Calculated properties

1. SbO2 (Cm), no spin: r²SCAN calculated band gap 0.60 eV [measured: SbO2 (Pna21): band gap = 3.26 eV (powder, UV-vis absorption at room temperature)]
2. monoclinic YSiBO5 (No. 15): a fit to the RPA's screening (on r2SCAN's bands) inverse range of the screening 1.55 Å⁻¹
3. tetragonal WSeF2 (No. 127): r2SCAN+U+rVV10 calculated band gap 0.00 eV
4. monoclinic MgNiF5 (No. 15): r²SCAN density 3.73 g/cm³, cohesive energy 4.23 eV/atom
5. orthorhombic Si3N4 (No. 31): HSE06 calculated band gap 5.55 eV [measured: Si3N4 (amorphous): band gap = 5.0 eV (298 K)]
6. ZnTiSb2O6 (P21/c): r2SCAN+rVV10 volume 16.5 Å³ per atom
7. ZnAl2TaS6 (Imma): r2SCAN+rVV10 volume 18.6 Å³ per atom
8. hexagonal ScVGe (No. 189): PBEsol bulk modulus 117 GPa
9. tetragonal Mg5Cu2As4 (No. 115): r²SCAN density 4.47 g/cm³, energy above competing phases 77 meV/atom, cohesive energy 3.06 eV/atom, states at Fermi level 0.12 per eV per atom
10. full-Heusler Fe2TiSi: r²SCAN density 6.93 g/cm³, energy above competing phases -37 meV/atom, cohesive energy 5.20 eV/atom
11. hexagonal NaZnAsO4 (No. 173): HSE06 calculated least direct gap 4.98 eV, calculated band gap with spin-orbit coupling 4.98 eV, density 3.82 g/cm³, energy above competing phases -43 meV/atom
12. tetragonal Ti4Ta7Mn (No. 123): r²SCAN (remark: the magnetic order is undecided) net magnetic moment 0.13 μB per atom
13. Cr3In (Immm): r²SCAN (remark: the magnetic order is undecided) net magnetic moment 0.00 μB per atom
14. Fe9BeAl17 (I4mm): r²SCAN (remark: the magnetic order is undecided) net magnetic moment 0.17 μB per atom
15. orthorhombic AgCd2InS4 (No. 31): r2SCAN+rVV10 volume 24.7 Å³ per atom
16. monoclinic Y8MnFe4Sc2GaO24 (No. 14): r²SCAN lead of the best altermagnetic order over the best other -4.3 meV per magnetic atom
17. tetragonal Ca4O3 (No. 129): r²SCAN formation energy -2.73 eV per atom
18. orthorhombic GeSe2 (No. 72): r2SCAN+rVV10 calculated band gap 1.15 eV [measured: GeSe2 (amorphous): optical gap = 2.2 eV (optical absorption)]
19. HfNb3Mn4Ge4 (P-62m): LDA calculated band gap 0.00 eV
20. trigonal ZnSnN2 (No. 156): r2SCAN+rVV10 calculated least direct gap 1.32 eV
21. monoclinic Y3CuO5 (No. 11): r²SCAN density 5.29 g/cm³, energy above competing phases 58 meV/atom, cohesive energy 6.64 eV/atom
22. orthorhombic NaBa3Co4N4 (No. 28): r²SCAN volume 19.6 Å³ per atom
23. GaMo3N5 (P21/m): r2SCAN+rVV10 largest atomic moment 0.68 μB, magnetisation 0.00 T, size of the spin polarisation at Fermi level 56 %, lead of parallel spins over the best other order -32 meV per magnetic atom
24. rhombohedral MoCrB4 (No. 160): r²SCAN bulk modulus 304 GPa